* MoGdC2 [No. 62]: r2SCAN volume 13.3 Å³ per atom
* KTiF5 [Ima2]: r2SCAN calculated band gap 5.17 eV
* cubic perovskite RuBaO3 [No. 221]: r2SCAN+rVV10 spin polarisation of a current along its best direction 0.0 %, largest altermagnetic splitting 0.00 eV, mean altermagnetic splitting 0.000 eV
* gamma-Ag3SI: r2SCAN+rVV10 formation energy -0.15 eV per atom
* Mn2Sr8As2O7 [No. 166]: r2SCAN calculated band gap 0.11 eV
* Cr2Y2C3 [No. 12]: PBE magnetic moment 0.00 μB per atom
* TlMnO4H3 [No. 5]: r2SCAN+rVV10 volume 10.2 Å³ per atom
* ZrTl3F7 [No. 42]: PBE0 volume 19.9 Å³ per atom
* Ni4Zn3B2 [C2/m]: r2SCAN density 8.00 g/cm³, energy above competing phases 45 meV/atom, cohesive energy 4.16 eV/atom, states at Fermi level 0.34 per eV per atom
* tetragonal GdSi2: r2SCAN shear modulus 27 GPa, Young's modulus 74 GPa
* BaSi [No. 63]: r2SCAN formation energy -0.53 eV per atom; vs observed: formation enthalpy = -100 kJ/mol (give or take 0.03, by Knudsen effusion)
* Rh2Sm3 [No. 148]: PBE formation energy -0.65 eV per atom
* V5C3As2 [No. 166]: PBE volume 11.3 Å³ per atom
* HfBr2F2 [No. 123]: r2SCAN+rVV10 density 4.19 g/cm³, energy above competing phases 103 meV/atom, cohesive energy 5.03 eV/atom
* BaSrPb [Pnma]: r2SCAN+rVV10 shear modulus 15.6 GPa, Young's modulus 38.9 GPa
* LuLiO2 [No. 227]: r2SCAN density 7.48 g/cm³, energy above competing phases 93 meV/atom, cohesive energy 5.95 eV/atom
* AsI3 [No. 19]: r2SCAN+D4 density 4.60 g/cm³, energy above competing phases 23 meV/atom; vs observed: AsI3 (D0_5, trigonal, R-3): density = 4.702 g/cm³
* Sc2CsF7 [No. 140]: r2SCAN magnetic moment 0.00 μB per atom
* Cl2O3 [No. 19]: r2SCAN+D4 formation energy 0.13 eV per atom
* VCrS3 [No. 163]: r2SCAN density 3.78 g/cm³, energy above competing phases 5 meV/atom, cohesive energy 4.54 eV/atom
* half-Heusler SnGaLi: r2SCAN volume 21.7 Å³ per atom
* SnRhCo2 [No. 216], compare: mixture: PBEsol volume in PBEsol 13.38 Å³ per atom, formation energy in PBEsol -0.054 eV per atom, largest moment on an atom in PBEsol 1.55 μB
* ZrVN [P4/nmm]: PBE density 6.72 g/cm³, energy above competing phases -44 meV/atom, cohesive energy 6.82 eV/atom, states at Fermi level 0.42 per eV per atom
* VCdLiF6 [No. 163]: r2SCAN+U calculated least direct gap 1.88 eV